First-principles data

According to DFT-HSE06, the (0001) surface of NiCu8Ga6 in R-3 (9.9 Å film) has a work function Φ of 4.20 eV.
At the DFT-r2SCAN level, palmierite-type barium orthovanadate shows a computed widest band gap in the vicinity of the Fermi level of 4.191 eV and a computed energy separation between the highest filled and lowest empty states of 4.191 eV. When it is measured, the band gap is 3.8 eV (powder, diffuse reflectance).
At the DFT-r2SCAN level, the (010) In$_3$Ga$_2$P$_4$Sb surface in Cm (8.2 Å thick film) shows an E$_{vac}$ − E$_{CBM}$ of 3.88 eV.
According to optB86b-vdW, a Ba$_{\mathrm{La}}$ center in LaPd$_4$Se$_2$ in P4$_2$/mnm (1-in-4 replacement) (remark: doubtful: it includes the strain energy of another functional's geometry) has an energy of substitution of 0.71 eV.
According to N12-SX, a sheet of RuInI$_6$ in C2 (1-layer-thick film) has a largest local spin magnetic moment μ$_{spin}$ of 0.836 Bohr magnetons.
According to DFT (LDA), the (11$\bar{2}$0) ordered Cd$_{0.8}$Zn$_{0.2}$Se surface in R3m (8.5 Å thick film) has an ionization potential of 5.81 eV.
At the HISS level, a (010) film of AlCu (~8 Å thick, indexed on the ordered crystal's axes, outermost Al replaced by Ti) shows an electronic density of states near the Fermi level (within about 0.2 eV) of 0.358 states/eV per atom.
According to DFT-PBEsol, the (11$\bar{2}$0) HgAs$_2$ surface in P$\bar{3}$m1 (9.2 Å thick film) has an ionization potential of 4.71 eV.
At the HSE12s level, TaMo$_7$Ga$_4$C$_4$ in Aem2 (dopants on mutually distant sites) shows an electronic density of states near the Fermi level (within about 0.4 eV) of 0.457 states/eV per atom.
According to r2SCAN-L, AlGa$_3$Ti$_2$O$_{10}$ in Cm has a computed band gap E$_g$ of 3.15 eV.
At the DFT-r2SCAN level, Pt$_5$P$_2$ in C2/c shows a length of lattice vector a of 10.87 Å, a cell length b of 5.411 Å, a c-axis length of 7.467 Å and an interaxial angle β in the conventional cell of 99.66 °.
According to DFT (LDA), a neutral Si-on-Pt antisite in PtPdNi2Si2 in P4mm (24-atom cell, from the pure elements) (remark: doubtful: it includes the strain energy of another functional's geometry) has a formation energy of 2.36 eV.
According to DFT-r2SCAN, a Sb$_{\mathrm{Ge}}$ center in TiGeO$_4$ in P2$_1$2$_1$2 (1-in-8 replacement) has a computed widest band gap in the vicinity of the Fermi level of 2.704 eV and a computed energy separation between the highest filled and lowest empty states of 0.000 eV.
At the MACE-MPA-0 (machine-learned potential) level, the (100) HfZrSn surface in Pnma (11.7 Å thick film) shows a γ$_{surf}$ of 1.47 J/m2.
At the MACE-MPA-0 (machine-learned potential) level, CoRh7Al8 in Cmmm (middle pair) shows a pair binding energy (negative = bound) of 0.000 eV.
At the DFT-PBEsol level, Cd$_4$FeOTe$_2$Se$_2$ in C2 shows a formation energy per atom of -0.40 eV/atom.
According to PBEsol+DMFT, Zr substituting for Ta (site 1 of 2) in TiTaC in R3m (1 in 8) has a maximum long-time d-shell magnetic moment in the paramagnetic phase of 0.128 Bohr magnetons and a max. instantaneous d moment of 1.562 Bohr magnetons.
According to BLYP, a neutral V vacancy (site 2 of 3) in V3SnO8 in P2 (24-atom cell) has an electronic density of states near the Fermi level (within about 0.4 eV) of 0.171 states/eV per atom, a spin polarization around the Fermi energy of 57.19 %, a total spin magnetic moment of the cell of 1 Bohr magnetons and a largest local spin magnetic moment μ$_{spin}$ of 0.806 Bohr magnetons.
According to rVV10, P substituting for S (next to 3 Sn) in HfSnS2Se2 in C2/m (1 in 8) (remark: doubtful: it relaxed to a cell whose proportions differ from the given one's by over 8%) has a total spin magnetic moment of the cell of 0.937 Bohr magnetons and a largest local spin magnetic moment μ$_{spin}$ of 0.246 Bohr magnetons.
According to r2SCAN+D3(BJ), a neutral V$_{\mathrm{Nb}}$ center (5-fold site) in LuAlNb$_2$O$_8$ in P1 (36-site supercell) has a total spin magnetic moment of the cell of 5 Bohr magnetons and a largest local spin magnetic moment μ$_{spin}$ of 1.314 Bohr magnetons.
According to PET-OMat-S (machine-learned potential), a neutral V$_{\mathrm{Sb}}$ center (site 1 of 3) in B$_6$P$_2$AsSb$_3$ in P3m1 (pure-element reservoirs, 48-atom supercell) has a formation energy of 4.50 eV.
According to DFT-PBEsol, the (100) MnFe$_2$Ni$_3$ surface in P4/nmm (3.5 Å thick film) (remark: doubtful) has a spin polarization around the Fermi energy of -56.45 %.
According to DFT-HSE06, Sc$_2$MoGa$_5$ in I4mm has a computed band gap E$_g$ of 0.00 eV.
At the DFT-PBEsol level, a neutral V$_{\mathrm{Na}}$ center in NaICl$_2$ in R$\bar{3}$m (28-site supercell) shows a computed widest band gap in the vicinity of the Fermi level of 1.585 eV and a computed energy separation between the highest filled and lowest empty states of 0.000 eV.